Simulation summary

1. PtBi2 (platinum dibismuthide) (P6_3/mmc): r²SCAN atomic volume 30.5 Å^3/atom; vs measured: PtBi2 (Pa-3): volume = 25.08 Å³/atom (diffraction)